First-principles data

Q: What does SevenNet-0 (machine-learned potential) give for ScCdInO4 in R3m, #160 (P = 2.5 GPa)?
A: The volume is 14.0 Å³ per atom.

Task: estimate the GGA-PBE result for CoNi5Al6 in P2/m.
Answer: volume 12.0 Å³ per atom

Q: What does GGA-PBE give for Cu3Au-type ScPt3?
A: The volume is 16.0 Å³ per atom.
As measured, it has a volume of 15.50 Å³/atom (diffraction).

Task: estimate the GGA-PBE result for MnRuCo2Pt2Ni2 in P4/mmm, #123 (under biaxial strain of -2.4% in the (001) plane).
Answer: volume 12.6 Å³ per atom

Q: What does PET-OMAD-S (machine-learned potential) give for Ga7AlAs8 in P3m1, #156?
A: The volume is 22.7 Å³ per atom.

Task: estimate the GGA-PBEsol result for RbInS2 in I-42d, #122 (P = 4.5 GPa).
Answer: volume 25.4 Å³ per atom
Measurements on RbInS2 (C2/c) at ambient pressure find a volume of 29.33 Å³/atom (diffraction).

Q: What does GGA-PBEsol give for β-ZrPt?
A: The volume is 18.2 Å³ per atom.
Experimentally, it has a volume of 18.13 Å³/atom (diffraction).

Task: estimate the GGA-PBEsol result for W3Ge2Si4 in Fmm2, #42.
Answer: volume 13.9 Å³ per atom

Q: What does EAM (force field) give for L10 AuAg in P4/mmm?
A: The volume is 16.8 Å³ per atom.

Task: estimate the revPBE result for RbAu3Se2 in P-3m1, #164 (under biaxial strain of +1.2% in the (0001) plane).
Answer: volume 33.3 Å³ per atom
When unstrained RbAu3Se2 (P-3m1) is measured, the volume is 28.17 Å³/atom (diffraction).

Q: What does r2SCAN+rVV10 give for AlB3N4 in C2/m, #12 (under biaxial strain of -1% in the (001) plane) (remark: doubtful: the cell may not be fully relaxed)?
A: The volume is 8.8 Å³ per atom.

Task: estimate the GGA-PBE result for CuGe2 in I4/mcm, #140 (Fmmm symmetry prior to relaxation).
Answer: volume 16.8 Å³ per atom